First-principles data

According to r2SCAN+rVV10, Pb3Se4 (P2_1) has a magnetic moment of 0.00 μB/atom.
According to r²SCAN, LaMoN3 (I23) (non-spin-polarized) has a formation energy of -1.04 eV/atom.
According to r2SCAN+rVV10, YCuGe (P6_3/mmc) has a magnetic moment of 0.00 μB/atom.
At the r2SCAN+U level, CsFeMoO5 (Pnma) shows a bulk modulus of 22 GPa.
According to r²SCAN, Nb3Mn20C6 (Fm-3m) has a largest atomic moment of 3.06 μB, a magnetisation of 0.00 T, a size of the spin polarisation at Fermi level of 0.00 % and a lead of parallel spins over the best other order of -31 meV per magnetic atom.
At the r2SCAN+U+rVV10 level, FeSnSe2O6 (P-1) shows a magnetic moment of 0.00 μB/atom.
According to r2SCAN+rVV10, Ca5Bi6NiO12Cl6 (Amm2) has an energy above competing phases of 35 meV/atom.
At the r²SCAN level, Be2AlGe2N5 (P2_1) shows a volume of 9.4 Å³/atom.
According to r2SCAN+U+rVV10, Cu2CoSbO5 (C2/c) (remark: the magnetic order is undecided) has a magnetisation of 0.00 T and a lead of parallel spins over the best other order of -16 meV per magnetic atom.
According to r²SCAN, Ba2SiSb6 (C2/m) has a density of 5.52 g/cm³, an energy above competing phases of 32 meV/atom, a cohesive energy of 3.25 eV/atom and a states at Fermi level of 0.10 per eV per atom.
According to r2SCAN+DMFT at 600 K with a fixed double counting, CrFe3NiAl5 (P4mm) (double counting: fixed, bands: r2scan, kelvin: 600) has a magnetic ions' share of the states at the poorer edge of the gap by DMFT, taken as 0 if there is no gap or a wide band sets it of 0.00 %.
At the r²SCAN level, tetragonal tungsten bronze Ba3Nb5O15 shows a volume of 13.8 Å³/atom.
According to r2SCAN+DMFT at 600 K with J = 1.15 eV and a fixed double counting, orthorhombic Mn2B (j: 1.15, double counting: fixed, bands: r2scan, kelvin: 600) has a magnetic ions' share of the states at the poorer edge of the gap by DMFT, taken as 0 if there is no gap or a wide band sets it of 0.00 %.
According to r²SCAN, FeHf2ZrN5 (Cm) has a volume of 11.9 Å³/atom.
According to r²SCAN, TiMoMnAl (F-43m) has a density of 6.25 g/cm³, a cohesive energy of 4.47 eV/atom and a states at Fermi level of 0.647 per eV per atom.
At the r²SCAN level, Mn2BeAs2 (P42/nmc) shows a magnetic moment of 0.00 μB/atom.
At the r²SCAN level, CaHg2F6 (P-31m) shows a volume of 15.9 Å³/atom.
According to r²SCAN, BaFe2GeSe6 (P-1) has a calculated least direct gap of 0.47 eV.
According to r²SCAN, VBe2 (Fd-3m) has a density of 3.96 g/cm³, a cohesive energy of 4.34 eV/atom and a states at Fermi level of 0.531 per eV per atom. Experimentally, VBe2 (P63/mmc) has a density of 3.8 g/cm³ (specific gravity).
At the r2SCAN+rVV10 level, Y2ZnNiSe5 (Cmc2_1) shows a density of 6.03 g/cm³, an energy above competing phases of 97 meV/atom and a cohesive energy of 4.58 eV/atom.
At the r2SCAN+U level, Mn2O(AsO4) (C2/c) shows a density of 4.43 g/cm³.
At the r²SCAN level, Mo2C (P-31m) shows a shear modulus of 154.4 GPa and a Young's modulus of 398 GPa. As measured, Mo2C (Pbcn) has a shear modulus of 139 GPa (ultrasonic pulse-echo). As measured, Mo2C (phase not stated) has a Young's modulus of 540 GPa.
At the r2SCAN+rVV10 level, TlTiF5 (Pnma) shows a bulk modulus of 27 GPa.
According to r²SCAN, the (112) surface of TiNiGe (Pnma) (no spin) has a surface energy of 2.04 J/m2.